Computed values

At the GGA-PBEsol level, NaH (#225) shows a G_Hill of 20.41 GPa, a Hill Young's modulus EH of 47.83 GPa, an elastic stiffness constant C11 of 47.96 GPa, an elastic stiffness constant C12 of 12.42 GPa and an elastic stiffness constant C44 of 22.40 GPa.

At the PET-OMAD-S (machine-learned potential) level, PtHfSi (#62) shows a G_Hill of 93.20 GPa, a Hill Young's modulus EH of 239.8 GPa, a VRH Poisson's ratio of 0.287, an aggregate compressional wave velocity VP of 4.704 km/s, a speed of sound (shear waves, polycrystal) of 2.572 km/s and a Debye temperature (elastic) of 340.4 K.

At the PET-OMAD-S (machine-learned potential) level, Al3Cu (#65) shows a G_Hill of 39.36 GPa, a Hill Young's modulus EH of 103.2 GPa, a VRH Poisson's ratio of 0.311, an aggregate compressional wave velocity VP of 5.922 km/s, a speed of sound (shear waves, polycrystal) of 3.103 km/s and a Debye temperature (elastic) of 422.1 K.

According to PET-OMat-S (machine-learned potential), ordered Ta0.5Nb0.5Mo (#225) has a G_Hill of 57.27 GPa, a Hill Young's modulus EH of 157.9 GPa, an elastic stiffness constant C11 of 342.5 GPa, an elastic stiffness constant C12 of 154.3 GPa, an elastic stiffness constant C44 of 40.58 GPa and a VRH Poisson's ratio of 0.379.

At the GGA-PBEsol level, AlGa2NAs2 (#119) shows a G_Hill of 46.17 GPa, a Hill Young's modulus EH of 118.4 GPa, an elastic stiffness constant C11 of 162.6 GPa, an elastic stiffness constant C12 of 44.43 GPa, an elastic stiffness constant C13 of 67.36 GPa and an elastic stiffness constant C33 of 132.2 GPa.

At the MACE-MPA-0 (machine-learned potential) level, NbTiCN (#123) shows a G_Hill of 174.3 GPa, a Hill Young's modulus EH of 436.9 GPa, an elastic stiffness constant C11 of 507.3 GPa, an elastic stiffness constant C12 of 255.3 GPa, an elastic stiffness constant C13 of 111.7 GPa and an elastic stiffness constant C33 of 685.5 GPa. When NbTiCN (alloy, Fm-3m) is measured, the Young's modulus is 460 GPa (sound velocity).

At the PET-OMAD-S (machine-learned potential) level, CsCl-type ZnY shows a G_Hill of 30.31 GPa, a Hill Young's modulus EH of 77.68 GPa, an elastic stiffness constant C11 of 83.13 GPa, an elastic stiffness constant C12 of 47.39 GPa, an elastic stiffness constant C44 of 43.17 GPa and a VRH Poisson's ratio of 0.282. In experiments on it, the C11 is 99.7 GPa (single crystal, single-crystal measurement), the C12 is 46.5 GPa (single crystal, single-crystal measurement) and the C44 is 47.3 GPa (single crystal, single-crystal measurement).

At the PET-OMAD-S (machine-learned potential) level, NaAlSi (P4/nmm) (at 6 GPa) shows a G_Hill of 29.98 GPa, a Hill Young's modulus EH of 77.98 GPa, an elastic stiffness constant C11 of 114.7 GPa, an elastic stiffness constant C12 of 53.71 GPa, an elastic stiffness constant C13 of 36.24 GPa and an elastic stiffness constant C33 of 107.8 GPa.

At the PET-OMAD-S (machine-learned potential) level, L12 Pd3Sc (#221) shows a G_Hill of 62.13 GPa, a Hill Young's modulus EH of 163.3 GPa, an elastic stiffness constant C11 of 200.9 GPa, an elastic stiffness constant C12 of 119.7 GPa, an elastic stiffness constant C44 of 82.62 GPa and a VRH Poisson's ratio of 0.315.

According to GGA-PBEsol, Rb2PdC2 (P-3m1) has a G_Hill of 14.94 GPa, a Hill Young's modulus EH of 39.25 GPa, an elastic stiffness constant C11 of 36.14 GPa, an elastic stiffness constant C12 of 17.52 GPa, an elastic stiffness constant C13 of 10.00 GPa and an elastic stiffness constant C33 of 253.0 GPa.

According to GGA-PBEsol, BeSO4 (I-4) (-2.4% biaxial strain in the (001) plane) has a G_Hill of 34.94 GPa, a Hill Young's modulus EH of 79.13 GPa, an elastic stiffness constant C11 of 83.20 GPa, an elastic stiffness constant C12 of -18.61 GPa and an elastic stiffness constant C13 of 30.04 GPa.

At the GGA-PBEsol level, GaSrGeH (#156) shows a G_Hill of 42.52 GPa, a Hill Young's modulus EH of 100.3 GPa, an elastic stiffness constant C11 of 141.8 GPa, an elastic stiffness constant C12 of 33.31 GPa and an elastic stiffness constant C13 of 22.41 GPa.

According to GGA-PBEsol, PbAg3 (#221) has a G_Hill of 19.98 GPa, a Hill Young's modulus EH of 55.68 GPa, a Γ-point frequency of the computational cell's topmost phonon branch of 131.2 cm⁻¹, an alloy formation energy referenced to the Fm-3m phases of lead and silver of 94.33 meV/atom, a VRH Poisson's ratio of 0.394 and an aggregate compressional wave velocity VP of 3.152 km/s.

According to PET-OMAD-S (machine-learned potential), ordered Mg0.5Zn0.5Se (#160) has a G_Hill of 19.08 GPa, a Hill Young's modulus EH of 51.06 GPa, an elastic stiffness constant C11 of 82.68 GPa, an elastic stiffness constant C12 of 38.79 GPa, an elastic stiffness constant C13 of 34.44 GPa and an elastic stiffness constant C33 of 93.31 GPa.

According to PET-OMAD-S (machine-learned potential), aurostibite (AuSb2) (at 2 gigapascals) has a G_Hill of 25.27 GPa, a Hill Young's modulus EH of 69.49 GPa, an elastic stiffness constant C11 of 133.6 GPa, an elastic stiffness constant C12 of 72.10 GPa, an elastic stiffness constant C44 of 22.15 GPa and a VRH Poisson's ratio of 0.375.

At the SevenNet-l3i5 (machine-learned potential) level, TiTa3Al2C2 (P3m1) shows a G_Hill of 72.15 GPa, a Hill Young's modulus EH of 189.4 GPa, an elastic stiffness constant C11 of 252.7 GPa, an elastic stiffness constant C12 of 121.2 GPa, an elastic stiffness constant C13 of 122.4 GPa and an elastic stiffness constant C33 of 279.7 GPa.